Computed values

RPBE run on lithium lanthanum titanium oxide (LiLaTi2O6) [#121], at 4.5 GPa (remark: doubtful) finished: harmonic average of the effective mass of holes over crystal directions = 2.435 mₑ
PBEsol run on CuAu-ordered In0.5Ga0.5P [#115] finished: E_form = -0.28 eV/atom
HSE03 run on SnSSe, 2D form (remark: doubtful) finished: E_vac − E_VBM = 6.42 eV
AM05 run on gold oxide (Au2O3) [#43], +2.4% axial strain in the [001] direction finished: average volume per atom = 13.2 A^3/atom; vs measured: unstrained Au2O3 (Fdd2): volume 12.95 Å³/atom (diffraction)
SevenNet-0 (machine-learned potential) run on Sr2HfTiO6 [Amm2], +1% biaxial strain in the (001) plane finished: average volume per atom = 13.6 A^3/atom
PBEsol run on Sr2ScTaO6 [C2/c] (remark: without LO-TO splitting) finished: top zone-centre optical mode = 826 cm⁻¹
r2SCAN run on Zn2Cd2Se2TeS [#156], same cell size and shape as Hg2Zn2Se2TeS finished: calculated minimum direct band gap = 0.242 eV
r2SCAN+rVV10 run on TiSSe, 2D form, uniaxial ΔL/L_0 = +2.4% along the in-plane direction orthogonal to a shortest lattice vector finished: workfunction = 5.60 eV
PBE run on scandium aluminum nitride (ScAl2N3) [#156], (0001) biaxial strain, ε = +1% finished: calculated band gap E_g = 2.91 eV
PBE run on intermetallic Zr5FeSn3 [#193] finished: average volume per atom = 21.3 A^3/atom
LDA run on tin rhenium selenide (SnReSe4) [#10] (remark: doubtful: it includes the strain energy of another functional's geometry) finished: E_form = -0.17 eV/atom
PBE+D3(BJ) run on vanadium tungsten molybdenum sulfide (VW2MoS8) [#156] finished: ρ_calc = 6.226 g/cm3, mean nearest-neighbor separation = 2.390 Å, a-axis length = 3.150 Å, c-axis length = 23.93 Å, average distance from the V site to its 6 nearest neighbors = 2.348 Å
PET-OMat-S (machine-learned potential) run on Cu3Li3PAs [#156] finished: E_form = -0.36 eV/atom
PBEsol run on ZnPbSSe [#160] finished: harmonic average of the effective mass of holes over crystal directions = 0.617 mₑ
SCAN run on vanadium cobalt platinum silicide (VCo2PtSi2) [#11] finished: average volume per atom = 11.8 A^3/atom
LDA run on Ni3Ag2SbO8 [#166], at 12 GPa finished: electronic DOS in a window of about ±0.4 eV centered on the Fermi energy = 0.434 states/eV per atom, spin polarization near E_F = 66.01 %, largest local spin magnetic moment μ_spin = 0.722 μB
HSE06@PBE run on CdZnSnGeO6 [R3] finished: calculated minimum direct band gap = 3.332 eV
r2SCAN run on intermetallic NbTa5IrPt [#25], (100) biaxial strain, ε = +2% finished: electronic DOS in a window of about ±0.2 eV centered on the Fermi energy = 0.713 states/eV per atom, E(ε) − E(0) = 21.44 meV per atom, average in-plane stress (σ_xx + σ_yy)/2 (tensile > 0) = 9.762 GPa
r2SCAN run on ordered Hf0.75Zr0.25N [#221] finished: average volume per atom = 11.6 A^3/atom
r2SCAN+rVV10 run on SnReS4 [P2/m] finished: electronic DOS in a window of about ±0.2 eV centered on the Fermi energy = 0.596 states/eV per atom
HSE06@PBE run on ZrSSe, 2D form, under an in-plane biaxial strain of +1.6% (remark: doubtful) finished: E_vac − E_VBM = 6.32 eV
GFN1-xTB (tight binding) run on hexagonal GaN finished: bulk modulus B = 98 GPa; vs measured: bulk modulus 203 GPa (wurtzite)
r2SCAN run on ordered Sn0.125Si0.875 [#160] (remark: doubtful: the gap is so narrow that the bands may be crossed or inverted) finished: calculated band gap E_g = 0.14 eV
LDA run on BC2N [#25], +3% axial strain in the [010] direction finished: E(ε) − E(0) = 14.03 meV per atom, σ (uniaxial, tension positive) = 25.23 GPa
rev-vdW-DF2 run on indium sulfide (InS) [#194], NiAs-type input structure (remark: doubtful: it includes the strain energy of another functional's geometry) finished: E_form = -0.49 eV/atom; vs measured: InS (Pnnm): formation enthalpy -140 kJ/mol, or -0.7 eV/atom (298 K, thermochemical tables)
MACE-MPA-0 (machine-learned potential) run on CrCS [#31], +1.6% biaxial strain parallel to (001), zero out-of-plane strain (remark: doubtful: it relaxed to a cell whose proportions differ from the given one's by over 8%) finished: E(ε) − E(0) = 2.588 meV per atom, average in-plane stress (σ_xx + σ_yy)/2 (tensile > 0) = 1.956 GPa
PBEsol run on Pd3Ag3Sn2 [Pmm2], -0.8% biaxial strain in the (100) plane finished: average volume per atom = 16.6 A^3/atom
rev-vdW-DF2 run on MoSeTe [P-6m2] finished: a-axis length = 3.415 Å, c-axis length = 13.54 Å, ρ_calc = 7.346 g/cm3, mean nearest-neighbor separation = 2.638 Å
PET-MAD-S 1.6 (machine-learned potential) run on Ga5P3As2 [R3m], -0.75% biaxial strain in the (0001) plane finished: average volume per atom = 21.0 A^3/atom
r2SCAN+rVV10 run on lead tin iodide (Pb2SnI6) [#164] finished: E_form = -0.94 eV/atom
MACE-MPA-0 (machine-learned potential) run on intermetallic MoCu5 [#167] finished: bulk modulus B = 165 GPa
GFN1-xTB (tight binding) run on Sn4SiGe3 [P3m1], +2.4% shear strain between [0001] and [11-20] finished: E(ε) − E(0) = 0.974 meV per atom, shear stress = 0.449 GPa